Ba2CaWO6 (C2/m, no. 12), uniaxially strained by -1% along [001] by r²SCAN (remark: without LO-TO splitting) -> highest-frequency Γ mode without LO–TO splitting 835 cm⁻¹ [experimental value: unstrained Ba2CaWO6 (I4/m): highest zone-centre phonon = 834 cm⁻¹ (powder, Raman)]
HfRuCoAl (F-43m, no. 216) by r²SCAN (remark: without LO-TO splitting) -> highest-frequency Γ mode without LO–TO splitting 302 cm⁻¹
monoclinic Y2O3, uniaxially strained by +2.25% along [100] by SevenNet-0+D3(BJ) (machine-learned potential) (remark: without LO-TO splitting) -> highest-frequency Γ mode without LO–TO splitting 591 cm⁻¹ [experimental value: unstrained Y2O3 (Ia-3): highest zone-centre phonon = 592 cm⁻¹ (powder, Raman)]
VRuFe4 (F-43m, no. 216), constrained to the TaRuFe4 lattice by PBEsol (remark: doubtful; without LO-TO splitting) -> highest-frequency Γ mode without LO–TO splitting 390 cm⁻¹
KNa2AsO4 (I-42m, no. 121) by PET-OMAD-S (machine-learned potential) (remark: without LO-TO splitting) -> highest-frequency Γ mode without LO–TO splitting 769 cm⁻¹
ordered Cd0.5Zn0.5Te (Pmm2, no. 25) by PBEsol (remark: without LO-TO splitting) -> highest-frequency Γ mode without LO–TO splitting 188 cm⁻¹
NiPt (R-3m), +0.75% biaxial strain in the (10-10) plane by EAM (force field) (remark: without LO-TO splitting) -> highest-frequency Γ mode without LO–TO splitting 250 cm⁻¹
SrLu2S2H4 (I4/mmm, no. 139), [100] axis strained by +1%, remaining dimensions unchanged by CHGNet 0.3.0 (machine-learned potential) (remark: without LO-TO splitting) -> highest-frequency Γ mode without LO–TO splitting 1075 cm⁻¹
Ga7AlN8 (R3m) by PBEsol (remark: without LO-TO splitting) -> highest-frequency Γ mode without LO–TO splitting 783 cm⁻¹
ZrCuIn (F-43m, no. 216), constrained to the ZrAuIn lattice by LDA (remark: without LO-TO splitting) -> highest-frequency Γ mode without LO–TO splitting 174 cm⁻¹
D022 TaAl3 (I4/mmm), -1% biaxial strain in the (100) plane by PBEsol (remark: without LO-TO splitting) -> highest-frequency Γ mode without LO–TO splitting 366 cm⁻¹
Pb2SnCdSe4 (Pm) by PBEsol (remark: without LO-TO splitting) -> highest-frequency Γ mode without LO–TO splitting 186 cm⁻¹